DFT results

At the PBEsol level, GaCo₃Mn₅Nb₃ [P3m1] shows an elastic constant C33 of 391.8 GPa, an elastic constant C44 of 80.95 GPa, an isotropic Poisson ratio (VRH) of 0.334, a longitudinal sound velocity vl (polycrystalline) of 6.513 km s⁻¹, a polycrystalline transverse sound velocity of 3.252 km s⁻¹ and a Debye temperature from elastic constants of 471.2 K.
At the BEEF-vdW level, Sr2SiO4 [I4/mmm] shows a softest optical mode frequency at q = 0 (negative if unstable) of 141.9 cm⁻¹.
According to MS-B86bl, HfVS₄ [I4̄] (collinear AFM, moments changing sign from one (110) plane to the next) has a total magnetic moment per atom of 0.00 μB per atom.
According to SevenNet-0 (machine-learned potential), SrFe2Se4 [I4/m] has an elastic constant C44 of 10.18 GPa, an isotropic Poisson ratio (VRH) of 0.288, a longitudinal sound velocity vl (polycrystalline) of 2.272 km s⁻¹, a polycrystalline transverse sound velocity of 1.240 km s⁻¹ and a Debye temperature from elastic constants of 143.3 K.
According to MACE-MPA-0 (machine-learned potential), ZrNb2CrC4 [R3m] has a bulk modulus of 283 GPa.
According to LDA, ordered In₀.₅Al₀.₅Sb₀.₅As₀.₅ [P3m1] has a polycrystalline shear modulus in the Voigt-Reuss-Hill approximation of 28.92 GPa, an E_VRH of 74.33 GPa, an elastic constant C11 of 99.93 GPa, an elastic constant C12 of 41.18 GPa, an elastic constant C13 of 29.36 GPa and an elastic constant C33 of 119.0 GPa.
At the r²SCAN level, WMn2B4 [Immm] (+3% biaxial strain in the (010) plane) shows a total magnetic moment per atom of 0.66 μB per atom.
According to EV93, Ga₄CaO₇ [C2/c] (+1% uniaxial deformation along [010]) (remark: doubtful) has a hole effective mass mh* harmonically averaged over directions of 1.974 m0.
According to PET-OMat-S (machine-learned potential), Al8PAs5Sb2 [R3m] has a mean atomic volume of 24.8 Å^3/atom.
At the PBEsol level, PtCo4Al5 [P4/m] shows a N(E) within ~0.2 eV of EF of 0.502 states/eV per atom, a degree of spin polarisation around EF of 46.98 % and a maximum spin magnetic moment on a single atom of 0.371 μ_B.
According to PET-OMat-S (machine-learned potential), CrMoP2 [P-6m2] (P-6m2 order with 12% unlike pairs) has a mean atomic volume of 13.5 Å^3/atom.
At the HSE06@PBE level, TaBiSr₂O₆ [Amm2] shows a calculated VBM–CBM gap of 4.44 eV.
According to r²SCAN, ordered CdHf₀.₅Zr₀.₅N₂ [P2/m] (constrained to the Mg₂HfZrN₄ lattice) (remark: doubtful) has an average electron effective mass of 0.91 m0.
At the r²SCAN level, SrWO₄ (strontium tungsten oxide) [I4₁/amd] shows a calculated smallest valence-to-conduction band gap at the same k-point of 4.957 eV.
According to SevenNet-l3i5 (machine-learned potential), tetragonal chromium monoboride [I4₁/amd] (at a pressure of 5 GPa) has a mean atomic volume of 8.2 Å^3/atom. In experiments on CrB (Cmcm) at ambient pressure, the volume is 8.50 Å³/atom (diffraction).
At the PBEsol level, Cu₂VZrSi₄ [P4mm] shows a softest optical mode frequency at q = 0 (negative if unstable) of 142.9 cm⁻¹.
At the LDA (VWN) level, SnAu₂Lu [Fm3̄m] shows a N(E) within ~0.4 eV of EF of 0.341 states/eV per atom.
At the PET-OMat-S (machine-learned potential) level, Bi₂Ni₂LaMg [P3̄m1] shows a formation enthalpy of -0.36 eV per atom.
According to HSE06, Co₄Nb₃Ge₂Si₂ [Immm] has a N(E) within ~0.4 eV of EF of 0.340 states/eV per atom.
According to HSE06, ST12 elemental silicon has a mean atomic volume of 18.0 Å^3/atom. When Si (Fd-3m) is measured, the volume is 20.02 Å³/atom (298 K, diffraction).
According to LDA, CuRbGeF₆ [P312] (remark: without LO-TO splitting) has a highest phonon wavenumber at q = 0 (without LO–TO splitting) of 577 cm⁻¹.
At the PBEsol level, La2Pd4Al3Si [P-4m2] shows a mean atomic volume of 18.9 Å^3/atom.
At the HSE06 level, IrBa₂N₆ [Fm3̄m] shows a softest optical mode frequency at q = 0 (negative if unstable) of -680.6 cm⁻¹.
According to r²SCAN, Pb₂CaTe₃ [I4/mmm] (remark: doubtful) has a hole effective mass mh* harmonically averaged over directions of 0.176 m0.